First-principles data

BaPtCdGa2 (No. 119) | r²SCAN | a-axis lattice constant: 4.602 Å | calculated density: 8.407 g/cm3 | mean nearest-neighbor separation: 2.829 Å | shortest Ba nearest-neighbour distance: 3.548 Å | maximum distance from Ba to its first-shell neighbors: 3.566 Å
Ba2IrCuAl4 (No. 38), -1.2% biaxial strain in the (100) plane | r²SCAN | a-axis lattice constant: 7.356 Å | cell parameter along the b axis: 4.184 Å | c: 12.20 Å | calculated density: 5.647 g/cm3 | mean nearest-neighbor separation: 2.699 Å | shortest Ir nearest-neighbour distance: 2.525 Å
TiNBr (titanium nitride bromide) (No. 166) | r2SCAN+D3(BJ) | a-axis lattice constant: 3.431 Å | c: 28.35 Å | calculated density: 4.886 g/cm3 | mean nearest-neighbor separation: 2.253 Å | shortest Br nearest-neighbour distance: 2.747 Å | maximum distance from Br to its first-shell neighbors: 3.023 Å
RbCl (rubidium chloride) (No. 160) | HSE | a-axis lattice constant: 4.599 Å | c: 24.17 Å | calculated density: 2.721 g/cm3 | mean nearest-neighbor separation: 3.321 Å; vs lab value: RbCl (cubic, Fm-3m): density 2.76 g/cm³ (298 K)
Zn6GaAl (No. 65), P4/mmm order | GGA-PBEsol | a-axis lattice constant: 5.484 Å | cell parameter along the b axis: 5.539 Å | c: 7.820 Å | calculated density: 6.837 g/cm3 | mean nearest-neighbor separation: 2.742 Å
Li2TiN2 (No. 164) | r²SCAN | a-axis lattice constant: 3.065 Å | c: 5.373 Å | calculated density: 3.411 g/cm3 | mean nearest-neighbor separation: 1.991 Å
ZnAc2O4 (No. 139), -0.5% biaxial strain in the (001) plane | HSE | a-axis lattice constant: 3.940 Å | c: 13.28 Å | calculated density: 9.395 g/cm3 | mean nearest-neighbor separation: 2.224 Å | shortest O nearest-neighbour distance: 1.970 Å | maximum distance from O to its first-shell neighbors: 2.459 Å
Si2C3 (No. 74), +0.8% biaxial strain in the (010) plane | r2SCAN+D3(BJ) | a-axis lattice constant: 2.515 Å | cell parameter along the b axis: 20.02 Å | c: 4.402 Å | calculated density: 2.763 g/cm3 | mean nearest-neighbor separation: 1.668 Å | shortest C nearest-neighbour distance: 1.459 Å
CsKAu2Cl8 (No. 5) | HSE | a-axis lattice constant: 12.73 Å | cell parameter along the b axis: 5.979 Å | c: 10.44 Å | calculated density: 3.628 g/cm3 | mean nearest-neighbor separation: 2.494 Å | lattice parameter β (conventional cell): 101.9 °
SiTe2 (silicon ditelluride) (No. 205), +1.6% uniaxial strain along [111] | r²SCAN | a-axis lattice constant: 6.813 Å | calculated density: 5.952 g/cm3 | mean nearest-neighbor separation: 2.788 Å | shortest Te nearest-neighbour distance: 2.778 Å | maximum distance from Te to its first-shell neighbors: 3.411 Å | average transverse strain: -0.415 %; vs lab value: unstrained SiTe2 (phase not stated): density 4.39 g/cm³
InGeP (P63mc) | GGA-PBEsol | a-axis lattice constant: 3.655 Å | calculated density: 5.747 g/cm3 | mean nearest-neighbor separation: 2.597 Å | maximum distance from In to its first-shell neighbors: 3.076 Å
CrGaB2O6 (No. 148), spins parallel | GGA-PBEsol | a-axis lattice constant: 4.582 Å | c: 14.17 Å | calculated density: 4.628 g/cm3 | mean nearest-neighbor separation: 1.504 Å
LaCo2P (Cmmm), spins ferromagnetic | GGA-PBEsol | a-axis lattice constant: 3.761 Å | cell parameter along the b axis: 16.87 Å | c: 3.920 Å | calculated density: 7.688 g/cm3 | mean nearest-neighbor separation: 2.436 Å
Sc3CuO (No. 63), +2% uniaxial strain along [100] | r²SCAN | a-axis lattice constant: 3.365 Å | cell parameter along the b axis: 11.24 Å | c: 8.621 Å | calculated density: 4.367 g/cm3 | mean nearest-neighbor separation: 2.356 Å | shortest Sc nearest-neighbour distance: 2.251 Å
SrLaCu2Ge12 (No. 139) | r²SCAN | a-axis lattice constant: 7.029 Å | c: 13.31 Å | calculated density: 6.185 g/cm3 | mean nearest-neighbor separation: 2.596 Å | shortest Cu nearest-neighbour distance: 2.622 Å | maximum distance from Cu to its first-shell neighbors: 2.910 Å
Cu2HgGeSe3Te (No. 8), +1.2% uniaxial strain along [010] | r²SCAN | a-axis lattice constant: 8.358 Å | cell parameter along the b axis: 8.427 Å | c: 6.944 Å | calculated density: 6.440 g/cm3 | mean nearest-neighbor separation: 2.470 Å | shortest Cu nearest-neighbour distance: 2.411 Å
NaSrRhF6 (P312), +1.6% biaxial strain in the (0001) plane | HSE | a-axis lattice constant: 5.634 Å | c: 5.051 Å | calculated density: 3.916 g/cm3 | mean nearest-neighbor separation: 2.070 Å | shortest Rh nearest-neighbour distance: 1.984 Å | maximum distance from Rh to its first-shell neighbors: 1.984 Å
wolframite-type magnesium wolframate, -1.5% uniaxial strain along [010] | HSE | a-axis lattice constant: 4.714 Å | cell parameter along the b axis: 5.598 Å | c: 4.944 Å | calculated density: 6.927 g/cm3 | mean nearest-neighbor separation: 1.871 Å | shortest W nearest-neighbour distance: 1.788 Å; vs lab value: MgWO4 (P2/c): a = 4.689, b = 5.675, c = 4.929 Å (on the paper's own axes); unstrained MgWO4 (P2/c): density 6.89 g/cm³
MgB2O4 (I4/m) | HSE | a-axis lattice constant: 5.782 Å | c: 4.050 Å | calculated density: 2.697 g/cm3 | mean nearest-neighbor separation: 1.552 Å
IAtCl2 (No. 2), at 0.5 GPa | HSE06+D3 | a-axis lattice constant: 5.449 Å | cell parameter along the b axis: 5.863 Å | c: 9.413 Å | calculated density: 4.695 g/cm3 | mean nearest-neighbor separation: 2.560 Å | shortest I nearest-neighbour distance: 2.431 Å
MgAg2TeSe4 (No. 74), Imma order with 46% unlike pairs | r²SCAN | a-axis lattice constant: 7.919 Å | cell parameter along the b axis: 8.024 Å | c: 11.27 Å | calculated density: 6.339 g/cm3 | mean nearest-neighbor separation: 2.783 Å
Mg3S2Te (P-3m1), -2% uniaxial strain along [11-20] | HSE | a-axis lattice constant: 3.843 Å | c: 18.96 Å | calculated density: 3.672 g/cm3 | mean nearest-neighbor separation: 2.683 Å | shortest Mg nearest-neighbour distance: 2.629 Å | maximum distance from Mg to its first-shell neighbors: 2.868 Å
FeNi3S4 (No. 215) | GGA-PBEsol | a-axis lattice constant: 5.038 Å | calculated density: 4.677 g/cm3 | mean nearest-neighbor separation: 2.162 Å | shortest Fe nearest-neighbour distance: 2.155 Å | maximum distance from Fe to its first-shell neighbors: 2.155 Å
CI3F3Si (No. 12) | HSE06+D3 | a-axis lattice constant: 12.54 Å | cell parameter along the b axis: 10.98 Å | c: 7.390 Å | calculated density: 3.166 g/cm3 | mean nearest-neighbor separation: 1.823 Å | lattice parameter β (conventional cell): 99.70 °